First-principles data

LaCoAl6 (space group P4/mmm); DFT (PBEsol); calculated band-gap energy: 0.0 eV
Sr4Ag3Sn (space group Pmm2); r2SCAN meta-GGA; lattice parameter a: 4.522 angstrom; lattice constant b: 4.834 angstrom; unit-cell parameter c: 11.97 angstrom; theoretical density: 5.031 g cm⁻³; average nearest-neighbor distance: 3.140 angstrom; smallest first-neighbour distance of tin: 2.949 angstrom
BC2V6 (space group R-3), +0.5% biaxial strain in the (0001) plane; r2SCAN meta-GGA; DOS within ~0.2 eV of EF: 0.728 states/eV per atom; E_strained − E_unstrained: 0.891 meV atom⁻¹; average of the two in-plane principal stresses (tension taken as positive): 2.614 GPa
Y4Po3Te (space group Pm-3m); mBEEF; DOS within ~0.2 eV of EF: 0.605 states/eV per atom
MgNiO2 (space group P4/mmm); rev-vdW-DF2; magnetic moment per atom: 0.1 Bohr magnetons per atom
BaCaSb (space group P4/nmm); PET-MAD-S 1.6 (machine-learned potential); mean atomic volume: 37 Å^3/atom
Tl2HfCl4Br2 (space group C2/m); HSE06 hybrid DFT (remark: doubtful: two programs disagree under PBEsol); electron effective mass m*: 1.61 m_e
Co2Rh4Ni5 (space group P-1); rVV10; magnetic moment per atom: 0.7 Bohr magnetons per atom
Nb2CSe2 (space group R-3m), +2% biaxial strain in the (0001) plane; rev-vdW-DF2; E_strained − E_unstrained: 11.39 meV atom⁻¹; average of the two in-plane principal stresses (tension taken as positive): 5.244 GPa
Ta5VRhSb (space group Pmm2); PBEsol+DMFT; long-time d-shell moment in the paramagnet (maximum over sites): 0.702 Bohr magnetons; max. d-shell μ_inst: 1.992 Bohr magnetons; m*/m_band: 1.230
CH2ClI (space group Pna2_1), +1% biaxial strain in the (001) plane; r2SCAN+D3(BJ); lattice parameter a: 8.086 angstrom; lattice constant b: 4.694 angstrom; unit-cell parameter c: 21.03 angstrom; theoretical density: 2.936 g cm⁻³; average nearest-neighbor distance: 1.435 angstrom; smallest first-neighbour distance of chlorine: 1.767 angstrom; vs experiment: CH2ClI (Pna21): a = 7.967, b = 4.87, c = 21.351 Å (180 K, diffraction, on the paper's own axes)
Pb3SnS2Se2 (space group Pmm2); SOGGA; mean atomic volume: 26 Å^3/atom
LaNi4Si (space group Cmmm); r2SCAN meta-GGA; mean atomic volume: 14 Å^3/atom
TaMnPd6 (space group P4/mmm), at 15 GPa; DFT (PBEsol); DOS within ~0.2 eV of EF: 0.314 states/eV per atom; electron spin polarization in an energy window around EF: 30.89 %; maximum spin magnetic moment on a single atom: 3.846 Bohr magnetons; magneto-crystalline anisotropy energy per atom (positive values indicate an easy axis): -0.002 meV atom⁻¹; magnetocrystalline anisotropy energy per unit volume (positive values favor an easy axis): -0.027 MJ/m³; atomic orbital magnetic moment (most magnetic element): 0.020 Bohr magnetons
CaSnN2 (space group P4/nmm); MGGAC; absorption edge at α = 10 μm⁻¹: 2.982 eV; optical reflectance for 589 nm light: 19.30 %; 589 nm refractive index: 2.561; extinction coefficient k at 589 nm: 0.111; 193 nm refractive index: 2.220; extinction coefficient k at 193 nm: 1.380
SnSi5N8 (space group Pm), +4.5% shear strain between [010] and [001]; DFT (PBEsol); harmonic mean of the directional hole effective masses: 1.251 m_e; median optical transition energy E_med: 8.786 eV; E_strained − E_unstrained: 5.820 meV atom⁻¹; shear stress: 3.649 GPa